Calculated properties

| Compound | Space group | System | Method | Remark | Result | experiment |
|---|---|---|---|---|---|---|
| NiAs-type CrSb | P6$_{3}$/mmc | - | r2SCAN | doubtful: it includes the strain energy of another functional's geometry | E$_{form}$ -0.10 eV atom⁻¹ | formation enthalpy = -5.999 kJ/mol (powder, 298 K, high-temperature direct synthesis calorimetry) |
| CaCd2P2 | P-3m1 | (11-20) surface, 6.5 Å film | r2SCAN | - | E$_{vac}$ − E$_{VBM}$ 4.62 eV | - |